First-principles data

With PBE+D3(BJ), we obtain for a neutral Mg monovacancy (V<sub>Mg</sub>) (site 3 of 4) in ordered Mg<sub>0.8</sub>Cd<sub>0.2</sub>Se (Cm, monoclinic) (30-atom host supercell, chemical potentials taken from the elemental phases) (remark: doubtful: it includes the strain energy of another functional's geometry) an E<sub>f</sub> of 5.28 eV.
With SCAN, we obtain for AgAl<sub>3</sub> (Cmmm, orthorhombic) a density of states within about 0.4 eV of the Fermi energy of 0.345 states/eV per atom.
Calculations on the (110) surface of WMo6 (C2/m) (8.7 Å film) with WC yield a calculated electronic band gap of 0.00 eV.
With revTPSS, we obtain for PdPtSTe (Pmm2) (remark: doubtful) a density of states within about 0.4 eV of the Fermi energy of 0.191 states/eV per atom.
Calculations on the (11-20) surface of TlBiSeTe (R3m) (4.4 Å film) with PBE0@PBE yield an electron affinity of 2.98 eV.
With rev-vdW-DF2, we obtain for Re-site W (W<sub>Re</sub>) in ReNCl<sub>4</sub> (I4, tetragonal) (1 out of 4) a total spin moment per cell of 1 μB and a maximum local spin moment of 0.242 μB.
Calculations on a 2D form of ordered Sn<sub>0.75</sub>Ge<sub>0.25</sub>Se<sub>2</sub> (P-3m1, trigonal) (1L nanosheet) with PBE+D3(BJ) yield an electron effective mass of 0.37 m_0.
Calculations on the (010) surface of SnSi2Ge3 (Cm) (6.1 Å film, hydrogen-capped) with DFT (PBE) yield an electron affinity of 2.96 eV.
With HSE06@PBE, we obtain for the (1 1 0) surface plane of Na<sub>2</sub>PS<sub>3</sub> (C2/m, monoclinic) (11.1 Å thick film) a calculated electronic band gap of 3.98 eV.
With HSE06 hybrid DFT, we obtain for the (001) surface of SrSi2 (P4132) (8.1 Å film) (remark: doubtful) a work function of 3.52 eV.
Calculations on AlBSbP (I2<sub>1</sub>2<sub>1</sub>2<sub>1</sub>, orthorhombic) with MACE-MPA-0 (machine-learned potential) yield an average volume per atom of 19.4 Å³ per atom.
With SevenNet-0 (machine-learned potential), we obtain for a neutral Sn monovacancy (V<sub>Sn</sub>) (site 2 of 2) in PdAuSn<sub>8</sub> (C2, monoclinic) (30-atom host supercell, chemical potentials taken from the elemental phases) an E<sub>f</sub> of 0.36 eV.
Calculations on a 2D form of BiSb<sub>3</sub>SeTe<sub>5</sub> with DFT (PBEsol) yield an E<sub>vac</sub> − E<sub>VBM</sub> of 4.99 eV.
Calculations on a 2D form of BAs (P3m1, trigonal) (layer count 2) with rev-vdW-DF2 yield an electron effective mass of 0.32 m_0.
As measured, Ga2AlN3 (alloy, P63mc) has a band gap of 4.09 eV (film, photoluminescence peak). Calculations on S substituting for N (site 5 of 6) in Ga2AlN3 (Cm) (8.33% S) with DFT (PBE) yield a calculated width of the largest electronic gap close to E<sub>F</sub> of 1.930 eV and a calculated occupied-unoccupied gap of 0.000 eV.
In the lab, NiFe (P4/mmm) shows a volume of 11.49 Å³/atom (diffraction). Calculations on NiFe (C2/m) with DFT (PBE) yield an average volume per atom of 11.3 Å³ per atom.